DFT results

orthorhombic F19Fe10O (space group Amm2, #38) was studied in r2SCAN+U, where its crystal density equals 4.29 g/cm³ and its formation energy ΔEcp relative to the most competing phases equals 10 meV atom⁻¹.

hexagonal HfZr3 (space group P63/mmc, #194) was studied in r2SCAN, where its net magnetization equals 0.00 μB/atom.

When AgGa0.5In0.5Te2 (alloy, I-42d) is measured, the band gap is 1.16 eV (film, 295 K, optical absorption edge). Ag2InGaTe4 (space group I-4) was studied in HSE06, where its calculated smallest direct gap equals 1.13 eV.

Cs2K (space group I4/mmm) (no spin) was studied in r2SCAN+rVV10, where its calculated bandgap equals 0.00 eV.

Within r2SCAN, ZnHfN2 (space group P3m1) is found to have a largest principal value of the r2SCAN BTE lattice thermal conductivity tensor at 300 K of 9.46 W/m-K and an increase in κL from natural abundance to isotopically pure at 300 K in r2SCAN of 1.3 %.

Within r2SCAN, FeSi-type GeRu is found to have an electronic dielectric permittivity εel (r2SCAN meta-GGA) of 42.18.

Within PBEsol, orthorhombic AsC2Sc4 (space group Cmcm, #63) (wavelength: 633, thickness: 10) is found to have a b* color value (+ yellow, − blue) of 1, a C* of 1, a solar absorptance αs (flat surface) of 57 %, a visible light transmission (VLT) at 10 nm film thickness of 31 %, a spectral bandwidth of optical hyperbolicity of 0.00 eV and a reflectance difference between polarizations at 633 nm of 4 points.

Within r2SCAN, tetragonal SiTi2 (space group I4/mcm, #140) is found to have a net magnetization of 0.00 μB/atom.

Within r2SCAN, the (112) surface of AcMg2Cu (space group Cmcm) is found to have an electron work function of 3.39 eV.

When Al0.5Ga0.5As (alloy, F-43m) is measured, the thermal conductivity is 11 W/(m K) (alloy). Within Boltzmann equation in the hybrid HSE06, CuAu-ordered AlAs2Ga (space group P-4m2, #115) is found to have a wave-like tunneling fraction of κL at 300 K from the Boltzmann transport equation with HSE06 of 0.00 %, a lattice thermal conductivity anisotropy ratio κ_max/κ_min at 300 K (BTE, HSE06) of 1.15, a HSE06-BTE phonon thermal conductivity at 300 K, minimised over all directions of 39.25 W/m-K, an average fractional linewidth Γ/ω at T = 300 K from the HSE06 phonon BTE of 0.30 %, an orientationally averaged κph at T = 300 K from the BTE with HSE06 force constants of 43.07 W/m-K and a directionally averaged HSE06 κL at 300 K with 20 nm grains of 6.23 W/m-K.

Nb2Cr2C3 (space group C2/m) was studied in r2SCAN, where its crystal density equals 6.95 g/cm³, its formation energy ΔEcp relative to the most competing phases equals -6 meV atom⁻¹, its crystal binding energy relative to isolated atoms equals 6.47 eV atom⁻¹ and its density of states at the Fermi level equals 0.30 per eV per atom.

Within Boltzmann equation in r2SCAN, with Ge's mass set to 300, tetragonal AgCuGeHgTe4 (space group I-4, #82) (temperature: 300, mass of: Ge, mass: 300.0) (remark: without scattering by electrons) is found to have a directionally averaged κL at 300 K from the r2SCAN phonon BTE with one element's mass altered of 1.37 W/m-K, a r2SCAN Boltzmann-transport lattice thermal conductivity κl along the best-conducting direction at 300 K after mass substitution on one element of 1.40 W/m-K, a lattice thermal conductivity along the least conductive direction at 300 K (BTE, r2SCAN, one element's atomic mass modified) of 1.32 W/m-K, a lattice thermal conductivity anisotropy κ_max/κ_min at 300 K with one element's mass changed (BTE, r2SCAN) of 1.06, a r2SCAN BTE isotope-pure κph at T = 300 K, averaged over directions, with one element assigned a different mass of 1.38 W/m-K and an a-axis lattice thermal conductivity κ_lat at 300 K with mass substitution on one element (r2SCAN, phonon BTE) of 1.40 W/m-K.

orthorhombic Ni4Y3Zn2 (space group Amm2, #38) (compare: mixture) was studied in PBEsol against the same mixture relaxed again, where its E(compound) − E(competing-phase mixture) in PBEsol equals 49 meV atom⁻¹.

orthorhombic AgNaPdSe2 (space group Cmc21, #36) was studied in r2SCAN, where its volume per atom equals 20.9 Å³ per atom.

Within r2SCAN, orthorhombic Lu2N2Zr (space group Immm, #71) is found to have a modulus of elasticity in shear of 91 GPa and a Young's modulus E of 226 GPa.

Within HSE06, rhombohedral BiCu3Se4 (space group R3m, #160) is found to have a net magnetization of 0.00 μB/atom.

BaCu2(AsO4)2 (space group P21/c) was studied in r2SCAN, where its calculated smallest direct gap equals 1.67 eV.

Within phonons at Γ and the response to a field (r2SCAN), Mg2Ge2As3P (space group C2) is found to have a static permittivity entered in the AMSET transport calculation of 11.7 and an effective polar-optical-phonon (POP) energy of 40 meV.

monoclinic As2BaGa2 (space group P21/c, #14) was studied in r2SCAN+rVV10, where its net magnetization equals 0.00 μB/atom.

Within r2SCAN, Pt3Te2 (space group R32) is found to have a calculated bandgap of 0.00 eV.

Within r2SCAN with the coupling to phonons, orthorhombic AlRh3Sm3 (space group Cmcm, #63) is found to have an electronic specific heat coefficient γ calculated with r2SCAN of 11.53 mJ/(mol K²).

Within r2SCAN, orthorhombic BaGa4O7 (space group Pnma, #62) is found to have a volume per atom of 14.1 Å³ per atom.

Within Boltzmann equation in r2SCAN, tetragonal HgMgP4Si2 (space group I-4, #82) is found to have a fractional contribution of intermode tunnelling to κph at T = 300 K from the phonon Boltzmann equation in r2SCAN of 1.66 %, a max/min LTC anisotropy at 300 K (DFT-r2SCAN + BTE) of 1.02, a r2SCAN BTE phonon thermal conductivity κph in the direction of poorest heat conduction at 300 K of 7.10 W/m-K, a mean relative phonon linewidth at 300 K (BTE, r2SCAN) of 1.19 % and an average lattice thermal conductivity at 300 K (r2SCAN) of 7.22 W/m-K.

Within r2SCAN+D4, a (0001) slab of rhombohedral AsBi (space group R3m, #160) is found to have a γ_surf of 0.45 J/m^2.

Within r2SCAN with independent particles and HSE06's gap, at long wavelengths, monoclinic CuHgInTe3 (space group Cc, #9) is found to have a long-wavelength birefringence in the independent-particle approximation of 0.116 and a long-wavelength refractive index (IPA) of 3.28.

orthorhombic GaNO2Zn2 (space group Cmc21, #36) (temperature: 600, bands: hse06, carriers: electrons, doping: 19) was studied in phonons at Γ and the response to a field (r2SCAN), where its static permittivity entered in the AMSET transport calculation equals 9.5 and its effective polar-optical-phonon (POP) energy equals 73 meV.

tetragonal Cu2MgSnTe4 (space group I-4, #82) was studied in r2SCAN+rVV10, where its crystal density equals 5.49 g/cm³, its formation energy ΔEcp relative to the most competing phases equals 30 meV atom⁻¹ and its crystal binding energy relative to isolated atoms equals 3.28 eV atom⁻¹.

A (110) slab of tetragonal CaF6Mg2 (space group P42/mnm, #136) was studied in r2SCAN, where its ionization potential (IP) equals 8.76 eV.

rhombohedral H2Li3 (space group R-3m, #166) was studied in r2SCAN+rVV10, where its smallest principal plasma frequency ħω_p equals 2.24 eV, its ratio of the second-largest to the largest principal plasma energy equals 1, its solar absorptance αs (flat surface) equals 53 %, its visible light transmission (VLT) at 10 nm film thickness equals 89 %, its plasmonic quality factor −ε1/ε2 at 633 nm equals 0.00 and its optical reflectivity at a wavelength of 633 nm equals 50 %.

The (10-1) surface of Nb2VC2 (space group C2/c) was studied in r2SCAN, where its γ_surf equals 2.11 J/m^2.

Within linear response in r2SCAN, Sc4AsS3 (space group R-3m) (spin-orbit: if heavy) is found to have an electron-phonon coupling constant λ of 0.56.

cubic Al2NZr3 (space group P4132, #213) was studied in HSE06 (remark: without scattering by electrons or spins, k-mesh untested; metallic, and in good metals electrons carry most of the heat; the lattice part leaves out scattering by electrons, so may be too high), where its HSE06 lattice thermal conductivity in the a direction at 300 K from the phonon BTE equals 8.31 W/m-K, its κ_lat along the b axis at 300 K from the phonon Boltzmann equation in HSE06 equals 8.31 W/m-K, its κL along c at 300 K (HSE06, phonon BTE) equals 8.31 W/m-K, its isotropic average of κl at 300 K in the absence of isotopic disorder (HSE06 Boltzmann transport calculation) equals 8.54 W/m-K and its lattice thermal conductivity along the most conductive direction at 300 K from the Boltzmann transport equation with HSE06 equals 8.31 W/m-K.